First-principles data

Within PBE+D3(BJ), HfV4S5Se5 (P3m1) (at 1 GPa) (remark: doubtful) is found to have a density of states within about 0.4 eV of the Fermi level of 0.601 states/eV per atom and a spin polarisation near the Fermi level of 25.92 %.

Within rSCAN, SiSn (F-43m) (+2% uniaxial strain along [111], other dimensions held) is found to have a hole mass (harmonic mean over directions) of 0.092 m_e, an energy relative to the unstrained cell of 4.423 meV/atom and a uniaxial stress, positive in tension of 2.551 GPa.

Experimentally, WO3 (P21/c) has a volume of 13.24 Å³/atom (diffraction). monoclinic WO3 (P21/c) was studied in GGA-PBEsol, where its volume equals 14 Å³ per atom.

NbMoN2 (P-3m1) (+1.2% biaxial strain in the (10-10) plane) was studied in GGA-PBE, where its density of states within about 0.2 eV of the Fermi level equals 0.427 states/eV per atom, its mean Fermi velocity equals 5.624 10⁵ m/s, its energy relative to the unstrained cell equals 6.444 meV/atom and its mean in-plane stress, positive in tension equals 7.914 GPa.

Within MACE-MPA-0 (machine-learned potential), Be4ReGa (F-43m) (remark: without LO-TO splitting) is found to have a highest zone-center phonon of 636 cm⁻¹.

Within PET-OMat-S (machine-learned potential), PtNiGe (Pm) (remark: without LO-TO splitting) is found to have a highest zone-center phonon of 294 cm⁻¹.

Within GGA-PBE, SiO2 (P6222) (-1.5% biaxial strain in the (10-10) plane) (remark: doubtful) is found to have a hole mass (harmonic mean over directions) of 2.459 m_e.

HgZnS2 (P3m1) (-3.6% biaxial strain in the (0001) plane, other dimensions held) was studied in LDA (VWN), where its calculated smallest direct gap equals 0.334 eV.

ordered WGe0.5Si0.5O4 (Pmmm) (+6.75% shear strain between [001] and [100]) was studied in r²SCAN, where its density of states within about 0.4 eV of the Fermi level equals 0.312 states/eV per atom.

CoNi3Al4 (Im-3m) (-0.5% biaxial strain in the (001) plane) was studied in GGA-PBEsol, where its calculated band gap equals 0.0 eV.

Ti2CSe2 (I4/mmm) (at 6 GPa) was studied in LDA, where its volume equals 16 Å³ per atom.

Within GGA-PBEsol, Sr2FeSeO6 (Fm-3m) is found to have a magnetic moment of 0.4 μB per atom.

An ultrathin sheet of KBr was studied in GGA-PBE, where its mean distance to the nearest neighbour equals 3.291 Å, its height between the outermost atoms equals 3.432 Å, its lattice constant a equals 4.651 Å and its mean distance from the K site to its 5 nearest neighbours equals 3.298 Å.

Within PBE+D3(BJ), ordered SnS0.5Se1.5 (P-3m1) (P-3m1 order with 12% unlike pairs) is found to have a density of 5.680 g/cm³, a mean distance to the nearest neighbour of 2.683 Å, a lattice constant a of 3.792 Å and a lattice constant c of 23.77 Å.

Experimentally, KMgF3 (Pm-3m) has a highest zone-centre phonon of 456.7 cm⁻¹ (single crystal, infrared reflectivity at room temperature). Within GGA-PBEsol, perovskite KMgF3 (Pm-3m) (remark: without LO-TO splitting) is found to have a highest zone-center phonon of 469 cm⁻¹.

Within PET-OMat-S (machine-learned potential), CdHg2Zn3O6 (Cm) (-3% biaxial strain in the (100) plane) is found to have a volume of 14 Å³ per atom.

ordered Hf0.5Zr0.5Se2 (P21/m) was studied in GGA-PBE, where its volume equals 24 Å³ per atom.

Within GGA-PBE, Y2Fe17C2 (C2/m) is found to have a lattice constant a of 9.630 Å, a lattice constant b of 8.564 Å, a lattice constant c of 6.475 Å and a β of the conventional cell of 98.70 °.

Within SevenNet-0 (machine-learned potential), MgAlCH (P4/mmm) (remark: doubtful: it relaxed to a cell whose proportions differ from the given one's by over 8%) is found to have a lowest optical phonon at the zone centre (negative if imaginary) of 184.5 cm⁻¹.

LaFeO3 (R-3c) (at 3 GPa) was studied in GGA-PBEsol (remark: doubtful), where its density of states within about 0.2 eV of the Fermi level equals 0.557 states/eV per atom.

Within GFN1-xTB (tight binding), ordered In0.5Al0.5P (P-4m2) (+1% uniaxial strain along [001]) is found to have a volume of 24 Å³ per atom.

Within SevenNet-l3i5 (machine-learned potential), ScAuZr2O6 (I-42m) (remark: without LO-TO splitting) is found to have a highest zone-center phonon of 759 cm⁻¹.

CuNiAl3 (P3m1) was studied in EAM (force field), where its lowest optical phonon at the zone centre (negative if imaginary) equals 108.3 cm⁻¹.

Within HSE06@PBE, NaYZr2O6 (Amm2) is found to have a calculated band gap of 4.9 eV.

WMoTe4 (P-6m2) (+0.8% biaxial strain in the (0001) plane) was studied in LDA, where its energy relative to the unstrained cell equals 1.399 meV/atom and its mean in-plane stress, positive in tension equals 1.325 GPa.

Within GGA-PBE, In2PAs (P3m1) is found to have a lowest optical phonon at the zone centre (negative if imaginary) of 43.76 cm⁻¹.

BaBrI (F-43m) was studied in r²SCAN (remark: without LO-TO splitting), where its highest zone-center phonon equals 93 cm⁻¹.

Within GGA-PBE, stannite CuZn2InSe4 (at 1 GPa) is found to have a lowest optical phonon at the zone centre (negative if imaginary) of 60.98 cm⁻¹.

An ultrathin sheet of Sb2SSeTe was studied in GGA-PBEsol (remark: doubtful), where its electron affinity equals 4.9 eV.

Experiment gives unstrained HgV2P4O14 (P-1) a volume of 12.29 Å³/atom (diffraction). HgV2P4O14 (P-1) (-2% biaxial strain in the (010) plane) was studied in SevenNet-l3i5 (machine-learned potential), where its volume equals 13 Å³ per atom.

When Hf (P63/mmc) is measured, the volume is 22.38 Å³/atom (diffraction). Within r²SCAN, fcc Hf is found to have a volume of 23 Å³ per atom.

ordered Cd0.5Zn0.5Sn0.5Ge0.5O3 (R3) (+1.8% shear strain between [0001] and [1-100]) was studied in GGA-PBEsol, where its calculated smallest direct gap equals 1.599 eV.